We ran SCC-DFTB (tight binding) on Si [C2/m, monoclinic] (at 10 GPa) (remark: doubtful) and found that its volume per atom is 15.9 Å³ per atom. In the lab, Si (Fd-3m) at ambient pressure shows a volume of 20.02 Å³/atom (diffraction).
When LaFe2Al10 [Cmcm, orthorhombic] is calculated with PBE, the volume per atom is 16.1 Å³ per atom.